{"compound": "Ti2NbAlC2", "space_group": "P3m1, No. 156", "system": "neutral Nb on the Ti site (Nb_Ti) (site 4 of 4), 48-atom supercell, referenced to the pure elements", "method": "r2SCAN", "remark": "doubtful: it includes the strain energy of another functional's geometry", "formation energy [eV]": 0.55}
{"compound": "GeO2", "space_group": "C2221", "system": "(110) surface, 4.4 Å film", "experiment": "bulk GeO2 (rutile, P42/mnm): band gap 4.6 eV (single crystal, spectroscopic ellipsometry)", "method": "HSE06@PBE", "calculated smallest direct gap [eV]": 5.459}
{"compound": "BaSrCa2Ti4O12", "space_group": "I4/mmm", "method": "PBE", "mean electron effective mass [electron masses]": 0.58}
{"compound": "alpha-magnesium dihydride", "system": "(100) surface, 11.2 Å slab", "method": "PBEsol", "ionization potential [eV]": 5.97}
{"compound": "RuFeCTe", "space_group": "Pmn21", "method": "PBE+D3(BJ)", "density of states within about 0.2 eV of the Fermi level [states/eV per atom]": 0.862, "spin polarisation near the Fermi level [%]": -31.15, "largest spin moment on one atom [μB]": 1.295}
{"compound": "Heusler Co2NiGe", "space_group": "Fm-3m, No. 225", "system": "(110) surface, 7.9 Å slab", "method": "PBEsol", "density of states within about 0.2 eV of the Fermi level [states/eV per atom]": 1.192, "spin polarisation near the Fermi level [%]": -48.32, "largest spin moment on one atom [μB]": 1.102}
{"compound": "hercynite (ferrous aluminate)", "method": "HSE03", "largest spin moment on one atom [μB]": 3.290}
{"compound": "LaCo2Ge", "space_group": "R-3m, No. 166", "system": "neutral La vacancy (V_La), 32-atom supercell, referenced to the pure elements", "method": "LDA", "formation energy [eV]": 4.15}
{"compound": "SrZrO2", "space_group": "R3m, No. 160", "system": "(11-20) surface, 3.6 Å slab", "method": "r2SCAN", "mean distance to the nearest neighbour [Å]": 2.186, "distance between the film's outermost nuclei [Å]": 2.240, "shortest distance between two atoms [Å]": 2.071}
{"compound": "MgZnSi2O6", "space_group": "C2/c, No. 15", "method": "rigid-ion Morse (force field)", "bulk modulus [GPa]": 97}
{"compound": "cubic rhenium(VI) oxide", "system": "neutral O vacancy (V_O), 32-atom simulation cell", "method": "r2SCAN", "remark": "doubtful", "density of states within about 0.4 eV of the Fermi level [states/eV per atom]": 0.316}
{"compound": "Sc2InN3", "space_group": "P-3m1", "system": "Al substituting for In, 1 in 6", "method": "PW91", "remark": "doubtful: it includes the strain energy of another functional's geometry", "substitution energy [eV]": -2.46}
{"compound": "MoSi2C3", "space_group": "P3m1, No. 156", "system": "neutral C vacancy (V_C) (site 5 of 6), 48-atom supercell, referenced to the pure elements", "method": "PBEsol", "formation energy [eV]": 0.23}
{"compound": "AlB4N4P", "space_group": "R3m", "method": "LDA", "density of states within about 0.4 eV of the Fermi level [states/eV per atom]": 0.033}
{"compound": "elemental bismuth-I", "system": "substitutional Pb atom (Pb_Bi), 12.5% Pb-doped", "method": "r²SCAN+rVV10", "density of states within about 0.4 eV of the Fermi level [states/eV per atom]": 0.368}
{"compound": "YScInN3", "space_group": "I4mm", "method": "LDA", "remark": "doubtful: it includes the strain energy of another functional's geometry", "formation energy [eV per atom]": -1.47}
{"compound": "Pt3S2Se4", "space_group": "C2/m, No. 12", "system": "(010) surface, 22.2 Å slab", "method": "PBEsol", "surface energy [J/m²]": 1.21}
{"compound": "Sn3PtSe8", "space_group": "P2/m, No. 10", "system": "neutral Li interstitial (Li_i), 24-atom simulation cell", "method": "r²SCAN+D3(BJ)", "largest shift of a host atom [Å]": 0.165}
{"compound": "nickelous oxide", "space_group": "I4/mmm, No. 139", "experiment": "NiO (Fm-3m): ordered moment 2 μB (for Ni, bulk)", "method": "LDA", "remark": "not the ground state", "density of states within about 0.4 eV of the Fermi level [states/eV per atom]": 1.101, "spin polarisation near the Fermi level [%]": -0.80, "largest spin moment on one atom [μB]": 0.017}
{"compound": "indium(II) telluride", "space_group": "R3m, No. 160", "system": "2D form, 3L", "method": "vdW-DF-cx", "remark": "doubtful", "ionization potential [eV]": 4.87}
{"compound": "ordered Sn0.5Si0.5O2", "space_group": "I-4, No. 82", "system": "(100) surface, 8.0 Å slab", "method": "r²SCAN+D3(BJ)", "electron affinity [eV]": 5.23}
{"compound": "SrCuP", "space_group": "P6_3/mmc, No. 194", "system": "neutral Cu on the P site (Cu_P), 24-atom supercell, referenced to the pure elements", "method": "r2SCAN", "formation energy [eV]": 3.55}
{"compound": "Zn4GeSiO8", "space_group": "I-4, No. 82", "system": "neutral O vacancy (V_O) (next to 1 Si), 42-atom simulation cell", "method": "PBE+D3", "calculated widest gap near the Fermi level [eV]": 2.175, "calculated gap between filled and empty levels [eV]": 2.175}
{"compound": "SbGaSe2Te", "space_group": "R3m, No. 160", "system": "2D form, 3L", "method": "PBE+D3(BJ)", "density of states at the Fermi level [states/eV per atom]": 0.134}